DFT results

formula & symmetry & system & functional & atomic volume [Å3/atom] & measured \\
\hline
B2 MgAg & - & - & PET-OMat-S (machine-learned potential) & 18.5 & volume = 17.64 Å³/atom (diffraction) \\
YInAlN3 & P3m1 & - & optB88-vdW & 12.2 & - \\
PtNiGe2 & Pmc21 & +1.2% biaxial strain in the (001) plane & DFT-PBE & 15.5 & - \\
Cd3Zn2S3Se2 & Cm & - & DFT-r2SCAN & 24.1 & - \\
α′-CoFe & - & ε_[110] = -1%, uniaxial & DFT-PBE & 11.4 & unstrained CoFe (Pm-3m): volume = 11.66 Å³/atom (diffraction) \\
MoSi2-type AlAu2 & I4/mmm & - & DFT-PBE & 16.8 & - \\
Ru4GeSn & P-6 & - & DFT-PBE & 15.7 & - \\
Li2CoCl4 & Cmmm & - & DFT-PBEsol & 18.1 & - \\
Ni2GeSi & Pmc21 & - & DFT-PBE & 13.0 & - \\
TaWCSi & R3m & - & DFT-PBEsol & 13.3 & - \\
TiTa2Nb3N6 & P3m1 & +0.8% (0001) biaxial strain & DFT-PBEsol & 10.6 & - \\
Zr2CN & P4/mmm & ε_[001] = +1.5%, uniaxial & MACE-MPA-0 (machine-learned potential) & 12.7 & - \\